low quartz (silica) / DFT (PBEsol) / volume 12.9 Å³ per atom; vs measured: volume 12.54 Å³/atom (diffraction)